Calculated properties

Crystal; Symmetry; Case; Method; Remark; Result; measured
GaAl₃As₃Sb; P3m1, no. 156; +2.4% (0001) biaxial strain; MS2; -; mean atomic volume 25.4 Å3/atom; -
CuHg2GaTe3S; P1; -; hybrid DFT (HSE06); -; ΔE_f -0.37 eV per atom; -
Hf₃Ru₂Pd; P4/mmm, no. 123; -; SevenNet-l3i5 (machine-learned potential); -; "polycrystalline shear modulus in the Voigt-Reuss-Hill approximation 24.09 GPa; aggregate Young's modulus Y (VRH) 69.06 GPa; C11 196.7 GPa; C12 161.9 GPa; C13 159.0 GPa; C33 195.4 GPa"; -
2H-MoTe₂; -; uniaxial strain ε = -1% along [0001]; hybrid DFT (HSE06); -; calculated direct band gap 1.397 eV; unstrained MoTe2 (P63/mmc): smallest direct gap = 1.06 eV (spectroscopic ellipsometry)
K₂Na₄BiAs; Pmm2, no. 25; -; hybrid DFT (HSE06); -; elastic-constant Debye temperature T_D 179.2 K; -
Cd₂HgMgS₄; Pmm2, no. 25; -; hybrid DFT (HSE06); -; calculated direct band gap 1.973 eV; -
CdHgSSe; R3m, no. 160; -; MACE-MPA-0 (machine-learned potential); -; lowest ω_opt(Γ) (< 0 if imaginary) 22.08 1/cm; -
TaZr₂Se₆; P3̄m1, no. 164; -; rVV10; -; density of states N(E) averaged over approximately E_F ± 0.2 eV 0.355 states/eV per atom; -
Mg₂Cd₃S₃Se₂; R3m, no. 160; -; OFR2; -; directional harmonic mean hole mass ⟨1/m_h*⟩⁻¹ 0.406 m_e; -
Mg₃Pt₆CoNi₂; C2/m, no. 12; -; DFT (r2SCAN); -; "Ni–neighbour distance averaged over the 12 closest atoms 2.723 Å; Co–neighbour distance averaged over the 12 closest atoms 2.734 Å"; -
Co₂NiGe₂; R3m, no. 160; uniaxial strain ε = +1.6% along [112̄0]; SevenNet-l3i5 (machine-learned potential); -; lowest ω_opt(Γ) (< 0 if imaginary) 130.8 1/cm; -
Sn₃Si₇; I4̄m2, no. 119; -1.5% (001) biaxial strain; DFT (r2SCAN); -; lowest ω_opt(Γ) (< 0 if imaginary) 34.94 1/cm; -
In₄GaAl₃P₈; P4̄m2, no. 115; -; hybrid DFT (HSE06); -; calculated direct band gap 2.318 eV; -
Cr8Al3C; P422; -; DFT (r2SCAN); -; mean atomic volume 11.7 Å3/atom; -
BaSrPdGa; R3m; at 2 GPa; DFT (r2SCAN); -; "density of states N(E) averaged over approximately E_F ± 0.2 eV 1.033 states/eV per atom; ⟨v_F⟩ 3.096 10⁵ m/s"; -
MgGa₅; R32, no. 155; -; DFT (r2SCAN); -; product of resistivity and electron mean free path along the c direction 7.431 10⁻¹⁶ Ω m²; -
RbYLuF7; Amm2; -; PET-MAD-S 1.6+D3(BJ) (machine-learned potential); -; mean atomic volume 16.6 Å3/atom; -
RbAgZnO2; I4mm; -; SevenNet-l3i5 (machine-learned potential); -; ΔE_f -0.72 eV per atom; -
Ti₂Bi₅O₁₂; C2/m, no. 12; -; DFT (PBEsol); without LO-TO splitting; highest-frequency Γ mode without LO–TO splitting 630 1/cm; -
MgLa₂SiO₆; I4/m, no. 87; -; hybrid DFT (HSE06); -; lowest ω_opt(Γ) (< 0 if imaginary) -46.35 1/cm; -
Pb₂SeTe; R3̄m, no. 166; +1.5% (0001) biaxial strain; DFT (r2SCAN); -; "energy relative to the unstrained structure 2.978 meV per atom; average in-plane stress (tensile positive) 0.979 GPa"; -
Hf2SnSb3; P-4m2; +2.25% biaxial strain in the (100) plane, other dimensions held; AM05; -; density of states N(E) averaged over approximately E_F ± 0.2 eV 0.411 states/eV per atom; -
GaBP₂; P3m1, no. 156; uniaxial strain ε = -1% along [11̄00]; hybrid DFT (HSE06); -; calculated band gap 0.91 eV; -
TaAlW6; P4/mmm; -; MACE-MPA-0 (machine-learned potential); -; B_0 292 GPa; -